Computed values

PBE predicts that GaB2P3 (Cmc2_1) has a ΔE_f of -0.24 eV/atom. PBE gives CA2 (CaAl4O7) (C2/c) a ρ_calc of 2.816 g/cc, a mean nearest-neighbour distance of 1.812 Å, a lattice parameter along the a axis of 12.97 Å, a unit cell dimension b of 8.962 Å, a c-axis length of 5.494 Å and a conventional unit cell angle β of 106.2 degrees. Experimentally, it has a density of 2.86 g/cm³ (monoclinic) and a = 12.894, b = 8.89, c = 5.449 Å (powder, X-ray diffraction, on the paper's own axes). PBE predicts that the (0001) surface of corundum-type In2O3 (R-3c) (4.9 Å film) has an ionisation energy of 5.62 eV. Measurements on In2O3 (Ia-3) find an ionisation energy of 8.15 eV. r2SCAN predicts that the (110) surface of ZrCoBi (F-43m) (11.0 Å film) has a theoretical lowest direct bandgap of 0.308 eV. PBE predicts that Co substituting for Al (site 4 of 4) in InAl2N3 (Cm) (1 in 12) has a net spin magnetic moment per cell of 4 Bohr magnetons and a max. atomic spin moment m_s of 2.669 Bohr magnetons. PBE predicts that rhombohedral LaAlO3 (R-3c) has a volume of 11.2 A^3/atom. Measurements on LaAlO3 (R-3c) find a volume of 11.05 Å³/atom (diffraction). BKS (force field) predicts that the (110) face of stishovite (silicon dioxide) (11.9 Å thick layer) has a surface energy of 2.92 J/m2. Measurements on SiO2 (phase not stated) find a mean surface energy of 0.307 J/m² (silica). PBEsol predicts that the (001) face of rock-salt lithium chloride (10.1 Å thick layer) has an electron affinity of 1.17 eV.